KCl3 (potassium trichloride) [Pnnm] by DD-r2SCANH -> calculated band gap 5.5 eV
ZrZnIn2 [P4/mmm] by PBEsol -> resistivity at 300 K of a square wire 8 nm wide 31.3 μΩ cm
In3Se4 [R-3m] by r2SCAN+rVV10 -> density 6.22 g/cm³, energy above competing phases 11 meV/atom, cohesive energy 3.34 eV/atom, states at Fermi level 0.14 per eV per atom
LaPo (lanthanum polonide) [Fm-3m] by r2SCAN -> resistivity at 300 K of a square wire 8 nm wide in r2SCAN 55.6 μΩ cm
Ba2H2ICl [P4mm] by r2SCAN, of the electrons alone, at long wavelengths -> birefringence 0.027, refractive index 1.920
LiIrGa2 [Fm-3m] by anisotropic Eliashberg theory in PBEsol, with spin-orbit coupling -> superconducting temperature by anisotropic Eliashberg theory, with spin-orbit coupling 3.9 K
LiPtAl2 [Fm-3m], compare: mixture by RPBE -> volume in RPBE 14.40 Å³ per atom, formation energy in RPBE -0.802 eV per atom; vs measured: volume 13.44 Å³/atom (diffraction)
Li2MgZnGa2 [I41/amd] by r2SCAN -> formation energy -0.2 eV per atom
LaRh2Sb2 [P4/nmm] by r2SCAN (remark: the magnetic order is undecided) -> largest atomic moment 0.40 μB, magnetisation 0.00 T, size of the spin polarisation at Fermi level 0.0 %, lead of parallel spins over the best other order 0.0 meV per magnetic atom
Bi4PdSe6 [R-3m] by rev-vdW-DF2 -> formation energy -0.3 eV per atom
Ba2P7I [P21/m] by r2SCAN+rVV10 -> formation energy -0.9 eV per atom
PtGeS [P213] by a calculation of effective masses (r2SCAN on HSE06's structure, without spin-orbit coupling) -> hole mass in the lightest direction 0.36 mₑ, hole mass in the heaviest direction 0.36 mₑ, holes' distance to the next band at their edge 0.55 eV, electrons' least distance to the next band, among the states near their edge 0.04 eV, holes' least distance to the next band, among the states near their edge 0.18 eV
Na2MgTiS4 [I-4] by r2SCAN+rVV10 -> magnetic moment 0.0 μB per atom
Sn6As2P3S [Cmmm] by anisotropic Eliashberg theory in r2SCAN -> superconducting temperature by anisotropic Eliashberg theory in r2SCAN 6.5 K
BaPdSn3 [I4mm] by isotropic Eliashberg theory in PBEsol -> superconducting temperature by isotropic Eliashberg theory 0.0 K
Zr3Al2C4 [R-3m] by r2SCAN+rVV10 -> formation energy -0.7 eV per atom